formula; symmetry; case; expt.; theory; result
SiO2; Pna21; +3.6% uniaxial strain along [001], other dimensions held; unstrained SiO2 (P42/mnm): optical gap 8.75 eV (single crystal, 290 K, optical absorption threshold); hybrid DFT (HSE06); calculated lowest direct bandgap 7.335 eV
LiRhPtBi; F-43m; with the lattice vectors of LiRhCuBi; -; DFT-PBE; "DOS within ~0.2 eV of EF 0.886 states/eV per atom; mean Fermi velocity ⟨vF⟩ 2.803 10⁵ m/s"